Q: What does HSE06 hybrid DFT give for Ag2Se in P212121?
A: The theoretical energy gap is 0.0 eV.
As measured, it has a band gap of 0.07 eV (approximate).

Task: estimate the r2SCAN meta-GGA result for orthorhombic CuCs2O2 in Imma.
Answer: average volume per atom 22 Å3/atom
Experimentally, CuCs2O2 (I4/mmm) has a volume of 23.03 Å³/atom (diffraction).

Q: What does r²SCAN+U give for orthorhombic Ni2K3F8 in Pmma?
A: The calculated density is 3.36 g/cm³ and the E_hull (compound itself excluded from the hull) is 20 meV atom⁻¹.

Q: What does r2SCAN meta-GGA give for tetragonal Pd3CsO4 in P4/mmm?
A: The formation energy per atom is -0.6 eV/atom.